First-principles data

| formula | space group | system | method | remark | result | measured |
|---|---|---|---|---|---|---|
| monoclinic Zr<sub>3</sub>GeO<sub>8</sub> | P2/m | - | rev-vdW-DF2 | doubtful: it includes the strain energy of another functional's geometry | formation energy -3.13 eV per atom | - |
| orthorhombic TaNb<sub>2</sub>C<sub>3</sub> | Amm2 | using the TaNb<sub>2</sub>N<sub>3</sub> cell parameters | RPBE | - | calculated E<sub>gap</sub> 0.00 eV | - |
| trigonal Sc<sub>2</sub>InGaO<sub>6</sub> | P-3m1 | (0001)-plane biaxial strain: -0.8% | rev-vdW-DF2 | - | hole conductivity effective mass (directional harmonic mean) 0.742 m_0 | - |
| PbO | - | sheet, +3% biaxial strain in its plane | PBEsol | - | ionization energy 4.52 eV | - |
| tetragonal Ba<sub>2</sub>ZrTiO<sub>6</sub> | P4/mmm | uniaxial strain ∥ [110]: -1.6% | PBEsol | - | E<sub>strain</sub> 3.002 meV/atom; σ (uniaxial, tension positive) -4.216 GPa | - |
| trigonal HfZrCr<sub>4</sub>N<sub>6</sub> | P3m1 | - | PBE | - | D(E) averaged from about 0.4 eV below to about 0.4 eV above E<sub>F</sub> 0.384 states/eV per atom; spin polarization near the Fermi level 12.53 %; highest spin moment of any atom 2.735 μB | - |
| WTaTe4 | - | sheet | LDA | - | E<sub>vac</sub> − E<sub>F</sub> 4.98 eV | - |
| monoclinic Sc<sub>5</sub>InN<sub>6</sub> | C2/m | (001)-plane biaxial strain: +1.6% | PBE | - | E<sub>strain</sub> 6.569 meV/atom; average in-plane normal stress (+ tensile, − compressive) 5.536 GPa | - |
| monoclinic CTi<sub>2</sub>O<sub>6</sub> | C2 | - | PBEsol | doubtful | electron effective mass 1.87 m_0 | - |
| rutile HfO<sub>2</sub> | P4<sub>2</sub>/mnm | - | PBE | - | cell volume per atom 12.9 Å3/atom | HfO2 (P21/c): volume = 11.53 Å³/atom (diffraction) |
| orthorhombic Ba<sub>2</sub>BiNbO<sub>6</sub> | Amm2 | P = 7.5 GPa | MACE-MPA-0 (machine-learned potential) | - | cell volume per atom 15.8 Å3/atom | - |
| ZrAs | F-43m | - | WC | - | D(E) averaged from about 0.2 eV below to about 0.2 eV above E<sub>F</sub> 0.688 states/eV per atom; ⟨v<sub>F</sub>⟩ 4.361 10⁵ m/s; total-energy difference E − E_P63/mmc 825.8 meV/atom | - |
| trigonal VMoS<sub>3</sub>Se | P3m1 | - | PBE+D3(BJ) | - | D<sub>calc</sub> 5.076 g/cm^3; average nearest-neighbor distance 2.392 Å; a 3.177 Å; c-axis length 12.05 Å; mean V-site bond distance (CN = 6) 2.404 Å | - |
| Y3InC | Pm-3m | -2.4% biaxial strain in the (110) plane | PET-OMat-S (machine-learned potential) | - | lowest Γ-point phonon frequency excluding acoustic modes (imaginary reported as negative) 93.84 cm^-1 | - |
| tetragonal BiOBr | - | (001)-plane biaxial strain: +2.4% | HSE06@PBE | - | calculated E<sub>g</sub>^dir 2.983 eV | unstrained BiOBr (P4/nmm): smallest direct gap = 3.0 eV (293 K, optical absorption) |
| fcc Ni | - | - | PBEsol | - | cell volume per atom 10.4 Å3/atom | volume = 10.94 Å³/atom (293 K, diffraction) |
| tetragonal InAlO<sub>2</sub> | I4mm | P = 8 GPa | r2SCAN+rVV10 | - | calculated E<sub>gap</sub> 2.88 eV | - |
| tetragonal ScCd<sub>4</sub> | I4/m | - | MACE-MPA-0 (machine-learned potential) | - | formation energy -0.11 eV per atom | - |
| LuAu2 | I4/mmm | - | LDA | doubtful | ⟨v<sub>F</sub>⟩ 7.283 10⁵ m/s | - |
| monoclinic CdZn<sub>3</sub>O<sub>4</sub> | Cm | uniaxial strain ∥ [100]: -1% | PBE+D3(BJ) | - | cell volume per atom 13.2 Å3/atom | - |
| cubic PbMoO<sub>3</sub> | - | - | PBE | - | D<sub>calc</sub> 8.995 g/cm^3; average nearest-neighbor distance 2.175 Å; a 4.017 Å; mean Mo-site bond distance (CN = 6) 2.009 Å | a = 3.999 Å (neutron powder diffraction at room temperature) |
| rock-salt TiC | Fm-3m | at 8 GPa | PBEsol | - | D(E) averaged from about 0.2 eV below to about 0.2 eV above E<sub>F</sub> 0.148 states/eV per atom | - |
| monoclinic Si<sub>3</sub>C<sub>2</sub>Ge | Cm | - | PET-OMat-S (machine-learned potential) | - | formation energy 0.14 eV per atom | - |
| hexagonal Tl<sub>3</sub>Mg | P6<sub>3</sub>/mmc | uniaxial strain ∥ [11-20]: -1.5% | PET-OMAD-S (machine-learned potential) | - | E<sub>strain</sub> 0.346 meV/atom; σ (uniaxial, tension positive) -0.302 GPa | - |
| cassiterite (SnO<sub>2</sub>) | - | - | LDA | - | cell volume per atom 11.9 Å3/atom | volume = 11.97 Å³/atom (diffraction) |
| tetragonal VAl<sub>3</sub> | I4/mmm | using the NbAl<sub>3</sub> cell parameters | PBE | - | D(E) averaged from about 0.2 eV below to about 0.2 eV above E<sub>F</sub> 0.224 states/eV per atom; ⟨v<sub>F</sub>⟩ 2.053 10⁵ m/s | - |
| monoclinic FeCo<sub>2</sub>Pt | P2/m | - | CHGNet 0.3.0 (machine-learned potential) | - | cell volume per atom 12.3 Å3/atom | - |
| tetragonal BaSrRu<sub>2</sub>O<sub>6</sub> | P4/mmm | (001)-plane biaxial strain: -1.5% | WC | doubtful | spin polarization near the Fermi level 5.82 %; highest spin moment of any atom 1.159 μB | - |
| trigonal MgHg<sub>2</sub>N<sub>2</sub> | P-3m1 | - | PBE | - | formation energy 0.64 eV per atom | - |
| rhombohedral InBN<sub>2</sub> | R3m | - | PBE | - | cell volume per atom 10.8 Å3/atom | - |
| anti-Ruddlesden-Popper Sr<sub>4</sub>Sb<sub>2</sub>O | - | - | PBEsol | - | hole conductivity effective mass (directional harmonic mean) 0.260 m_0; Voigt–Reuss–Hill shear modulus 29.77 GPa; E<sub>VRH</sub> 73.24 GPa; c<sub>11</sub> 95.05 GPa; c<sub>12</sub> 21.45 GPa | - |
| Ga3Al2BN6 | Cm | - | LDA | doubtful: it includes the strain energy of another functional's geometry | formation energy -1.28 eV per atom | - |